monoclinic Au₂HgSSe₃Si (space group Cm) by PBEsol (remark: doubtful) => hole effective mass (harmonic mean over directions) 0.456 m₀
6H-SiC (space group P63mc), +2.25% shear strain between [1-100] and [11-20] by GFN1-xTB (tight binding) => hole effective mass (harmonic mean over directions) 1.016 m₀, strain energy 2.441 meV/atom, τ_shear 3.076 GPa [expt.: unstrained SiC (6H, P63mc): hole mass = 1 m_e (single overall value)]
monoclinic Cu₂S₃Si by r²SCAN => hole effective mass (harmonic mean over directions) 0.716 m₀
orthorhombic Cl₃Cs₂Tl (space group Immm) by PBEsol (remark: doubtful) => hole effective mass (harmonic mean over directions) 1.284 m₀
Ce2HfO6 (space group P-3m1) by r²SCAN => hole effective mass (harmonic mean over directions) 1.885 m₀
trigonal CdMg₂S₄Zn (space group P3m1), +2.4% equibiaxial strain in (0001) by r²SCAN => hole effective mass (harmonic mean over directions) 0.742 m₀, strain energy 8.545 meV/atom, mean in-plane stress σ∥ (positive = tensile) 2.546 GPa
Lu2AlNbO7 (space group Cm), -0.8% biaxial strain in the (001) plane by PBEsol (remark: doubtful) => hole effective mass (harmonic mean over directions) 1.774 m₀
triclinic BiP₃Rh₄S₄ (space group P1), ordering with P1 symmetry, 42% of pairs unlike by MS0 => hole effective mass (harmonic mean over directions) 0.505 m₀
monoclinic GeN₈Si₂Ti₃ (space group Cm), 10 GPa by PBEsol (remark: doubtful) => hole effective mass (harmonic mean over directions) 0.747 m₀
orthorhombic Ga₂SeSi (space group Aem2) by r2SCAN-L => hole effective mass (harmonic mean over directions) 0.321 m₀, energy relative to the I4̄2d ordering 23.60 meV/atom
tetragonal MoO₄Sr (space group I4/mcm) by PBEsol (remark: doubtful) => hole effective mass (harmonic mean over directions) 1.671 m₀
tetragonal NaNbO₃ (space group P4mm), under +1.8% shear between [001] and [110] by HSE06 (remark: doubtful) => hole effective mass (harmonic mean over directions) 1.486 m₀
orthorhombic ordered Zr₀.₇₅Hf₀.₂₅O₂ (space group Pmm2) by PBEsol (remark: doubtful) => hole effective mass (harmonic mean over directions) 1.726 m₀
C3Br3N3 (space group C2/c), on the lattice of C3Cl3N3 by LDA (remark: doubtful) => hole effective mass (harmonic mean over directions) 1.382 m₀
tetragonal CTe₂ (space group P4₂/mnm) by HSE06+D3 => hole effective mass (harmonic mean over directions) 0.662 m₀
orthorhombic Cu₂MnS₄Sn (space group Fmm2) by HSE06 => hole effective mass (harmonic mean over directions) 0.489 m₀, highest spin magnetic moment among all atomic sites 4.463 μB [expt.: Cu2MnS4Sn (I-42m): ordered moment = 4.28 μB (for Mn, at 2 K, by neutron diffraction, on a single crystal)]
rhombohedral Al₈As₅PSb₂ (space group R3m), biaxially strained by +1% in the (112̄0) plane, cell otherwise fixed by PBEsol => hole effective mass (harmonic mean over directions) 0.262 m₀, strain energy 2.334 meV/atom, mean in-plane stress σ∥ (positive = tensile) 1.575 GPa
monoclinic Ba₂O₆SbTa (space group C2/m) by MS2 (remark: doubtful) => hole effective mass (harmonic mean over directions) 0.327 m₀
triclinic C₅H₅NO₃ (space group P1̄) by r2SCAN+D3(BJ) (remark: doubtful) => hole effective mass (harmonic mean over directions) 4.824 m₀
orthorhombic ordered Sc₀.₆₂₅Ga₀.₃₇₅N (space group C222) by r²SCAN => hole effective mass (harmonic mean over directions) 0.470 m₀, median of the optical transition energies 5.893 eV
Hf3ZrS8 (space group R-3m), +1.2% uniaxial strain along [1-100] by optB88-vdW => hole effective mass (harmonic mean over directions) 0.354 m₀
ZrSn4S4Se6 (space group P3m1) by rSCAN => hole effective mass (harmonic mean over directions) 0.592 m₀
Sc2Se2Te (space group R3m) by r2SCAN+rVV10 => hole effective mass (harmonic mean over directions) 0.479 m₀
triclinic Al₄CaCd₄N₈Sr (space group P1) by SOGGA11 (remark: doubtful) => hole effective mass (harmonic mean over directions) 1.810 m₀